1. Hg<sub>2</sub>Mg<sub>4</sub>S<sub>2</sub>Te<sub>3</sub>Se (Cm): DFT-r2SCAN volume 29.3 Å³/atom
2. BAl<sub>3</sub>PSb<sub>3</sub> (R3m): DFT-r2SCAN volume 25.1 Å³/atom
3. Ti4NiGaN2 (P-6m2), -1% uniaxial strain along [1-100]: DFT-r2SCAN volume 12.3 Å³/atom
4. HfWO<sub>5</sub> (Cm): PET-OMat-S (machine-learned potential) volume 14.6 Å³/atom
5. Sc<sub>2</sub>Pd<sub>4</sub>ZnIn (R-3m), under biaxial strain of -0.75% in the (11-20) plane: PET-OMAD-S (machine-learned potential) volume 16.1 Å³/atom
6. Mn<sub>3</sub>Co<sub>4</sub>Ga (P4/mmm): SOGGA volume 11.1 Å³/atom
7. Cd<sub>5</sub>S<sub>3</sub>SeTe (R3m): SevenNet-l3i5 (machine-learned potential) volume 22.9 Å³/atom
8. Co<sub>4</sub>Pd<sub>3</sub>Fe<sub>2</sub> (C2/m): DFT-PBEsol volume 12.2 Å³/atom
9. C<sub>6</sub>H<sub>4</sub>N<sub>2</sub>O<sub>4</sub> (P2<sub>1</sub>/c): rVV10 volume 10.0 Å³/atom [measured: volume 10.42 Å³/atom (diffraction)]
10. ZrRhGa (P6<sub>3</sub>/mmc): vdW-DF-C09 volume 16.2 Å³/atom
11. Ta2FeZn (P4/mmm): AM05 volume 14.6 Å³/atom
12. GdPdSn (P-62m): DFT-PBEsol volume 21.5 Å³/atom [measured: GdPdSn (Pnma): volume 22.08 Å³/atom (diffraction)]
13. Ti<sub>2</sub>Fe<sub>2</sub>Rh<sub>2</sub>GaAl (P-4m2): HISS volume 12.8 Å³/atom
14. MnNi<sub>4</sub>Ge<sub>6</sub> (I-42m): DFT-HSE06 volume 15.0 Å³/atom
15. CoSe<sub>2</sub> (cobalt diselenide) (C2/m): rev-vdW-DF2 volume 17.5 Å³/atom [measured: CoSe2 (Pa-3): volume 16.76 Å³/atom (diffraction)]
16. Nb3WTi2C6 (C2/m): SevenNet-0 (machine-learned potential) volume 10.9 Å³/atom
17. AgIn<sub>3</sub>Sb<sub>3</sub> (I4mm): PET-MAD-S 1.6 (machine-learned potential) (remark: doubtful: it relaxed to a cell whose proportions differ from the given one's by over 8%) volume 25.5 Å³/atom
18. ScMnC2 (P4/nmm): PET-OMat-S (machine-learned potential) volume 10.4 Å³/atom
19. InAl2BN4 (P2/m): DFT-r2SCAN volume 9.2 Å³/atom
20. Ta<sub>6</sub>HfRu (Pmmm): DFT-r2SCAN volume 17.8 Å³/atom
21. BaSrNi<sub>2</sub>Zn<sub>2</sub>Ge<sub>4</sub> (C222), external pressure of 8 GPa: DFT-r2SCAN volume 17.8 Å³/atom
22. Ti<sub>3</sub>TaAl<sub>2</sub>N<sub>2</sub> (P-6m2): DFT-PBEsol volume 13.1 Å³/atom
23. Mg<sub>2</sub>ZnO<sub>3</sub> (I4/mmm), under biaxial strain of -1% in the (100) plane: DFT (LDA) volume 9.2 Å³/atom
24. LaY<sub>2</sub>B<sub>6</sub> (R-3m): mBEEF volume 12.7 Å³/atom